DFT results

With PBE, we obtain for NaLiTaVO6 (R3) (-2.4% biaxial strain in the (11-20) plane) (remark: doubtful) a hole mass (harmonic mean over directions) of 3.709 m_e.

Calculations on a 2D sheet of ordered VS1.5Se0.5 with PET-OMat-S (machine-learned potential) yield a formation energy of -0.8 eV per atom.

With SCAN, we obtain for Ba2HfReO6 (P4/mmm) (+2.25% shear strain between [110] and [001]) a density of states within about 0.2 eV of the Fermi level of 0.245 states/eV per atom, an energy relative to the unstrained cell of 1.999 meV/atom and a shear stress of 2.060 GPa.

With optB86b-vdW, we obtain for YScInN3 (I4mm) (remark: doubtful) an electron effective mass of 0.29 electron masses.

With HSE06, we obtain for LaYAl2O6 (P-3m1) a calculated smallest direct gap of 5.247 eV.

With MACE-MPA-0 (machine-learned potential), we obtain for Sc2PbSnO6 (Pmn21) a bulk modulus of 140 GPa.

Calculations on fluorite-type CoSi2 with PW91 yield a density of states within about 0.2 eV of the Fermi level of 0.351 states/eV per atom and a mean Fermi velocity of 7.382 10⁵ m/s.

Calculations on zinc-blende MgS with LDA yield a bulk modulus of 62 GPa. Experiment gives MgS (Fm-3m) a bulk modulus of 78.9 GPa (powder, high-pressure equation of state).

Calculations on ZrTiGe2 (Pmma) with optB86b-vdW yield a density of states within about 0.2 eV of the Fermi level of 0.471 states/eV per atom.

Calculations on Ga6SbBi5 (Pmm2) (uniaxially strained by +1.6% along [100]) with PBEsol yield a density of states within about 0.4 eV of the Fermi level of 0.102 states/eV per atom, an energy relative to the unstrained cell of 1.451 meV/atom and a uniaxial stress, positive in tension of 0.883 GPa.

With GW (G0W0@PBE), we obtain for alpha-LiGaO2 (R-3m) (-1.5% uniaxial strain along [0001], other dimensions held) a calculated smallest direct gap of 6.342 eV. In the lab, unstrained LiGaO2 (orthorhombic, Pna21) shows a band gap of 5.6 eV.

Calculations on FeNiO2 (P3m1) with PBE yield a formation energy of -0.7 eV per atom.